Simulation summary

Calculations on the (100) surface of Sr2CeO4 [Pbam] (6.1 Å film) with sX-LDA yield an ionization energy of 5.7 eV.
With r2SCAN, we obtain for the (001) face of TlO4Br [Pnma] (3.8 Å slab) an ionization energy of 7.8 eV.
With PBEsol, we obtain for the (100) face of Mg2CdZn2Se5 [I-4m2] (4.1 Å slab) an ionization energy of 5.8 eV.
Calculations on the (010) face of KAuCdS2 [P2/c] (21.4 Å slab) with vdW-DF-C09 yield an ionization energy of 4.8 eV.
Calculations on the (100) surface of NaAcPb2S4 [I4/mmm] (11.8 Å film) with r2SCAN yield an ionization energy of 4.5 eV.
With HSE06, we obtain for the (100) face of Mg2CdZnSe4 [I-42m] (5.9 Å slab) an ionization energy of 6.6 eV.
With r²SCAN+D3(BJ)-ATM, we obtain for a neutral Cl-on-Au antisite in a sheet of AgAuCl4 (36-atom cell) an ionization energy of 7.1 eV.
With vdW-DF3-opt1, we obtain for the (110) face of cadmium(II) telluride [Pbca] (9.0 Å slab) an ionization energy of 5.7 eV. In the lab, CdTe (F-43m) shows an ionisation energy of 5.8 eV ((110) face).
With r2SCAN, we obtain for the (100) face of Ba2HgSb2 [Cmc21] (7.3 Å slab) an ionization energy of 3.8 eV.
Calculations on the (0001) face of tysonite-type bismuth(III) fluoride (10.7 Å slab) with HLE16 yield an ionization energy of 10.3 eV.
Calculations on the (001) surface of InGa2AlSe6 [C2/c] (13.0 Å film) with PBEsol yield an ionization energy of 5.8 eV.
Calculations on a (001)-cut slab of BiF2Cl (thickness: approx. 14 Å, indexing: ordered cell, substitution: H for outermost F) with HSE06 yield an ionization energy of 6.3 eV.
With HISS, we obtain for the (001) face of MgHgO2 [C2/c] (10.7 Å slab) an ionization energy of 7.1 eV.
Calculations on a 2D sheet of InGaSe2 [C2/m] (1-layer) with r²SCAN+D3(BJ) yield an ionization energy of 6.0 eV.
Calculations on the (100) face of RbLiWO4 [I-4] (14.4 Å slab) with r²SCAN+D3(BJ) yield an ionization energy of 7.3 eV.
Calculations on the (001) surface of SnO2 [Fd-3m] (4.5 Å film) with LAK yield an ionization energy of 6.6 eV. When SnO2 (P42/mnm) is measured, the ionisation energy is 7.9 eV.
With r²SCAN+rVV10, we obtain for a neutral vacancy on the F sublattice in a sheet of YFBr2 (periodic cell with 36 atoms) an ionization energy of 4.4 eV.
Calculations on a 2D sheet of HfTiS4 [C2/m] (2 monolayers) with SCAN+rVV10 yield an ionization energy of 6.4 eV.
With BEEF-vdW, we obtain for the (10-10) face of diindium sulfide [P31m] (5.7 Å slab) an ionization energy of 4.1 eV.
With PBEsol, we obtain for the (11-20) face of Ca2Cu2PAs [P-6m2] (6.1 Å slab) an ionization energy of 4.2 eV.
With r²SCAN+D3(BJ)-ATM, we obtain for the (11-20) face of In2Ga2N3As [R3m] (8.9 Å slab) an ionization energy of 4.8 eV.
Calculations on the (10-10) face of Cs2LiCrBr6 [P-3m1] (12.9 Å slab) with r2SCAN yield an ionization energy of 5.8 eV.
With LDA, we obtain for the (11-20) face of HgZn2S2Se [P3m1] (9.9 Å slab) an ionization energy of 5.9 eV.
Calculations on a sheet of Sb2S3 [P-1] (2 layers) with r²SCAN+D3(BJ) yield an ionization energy of 5.7 eV.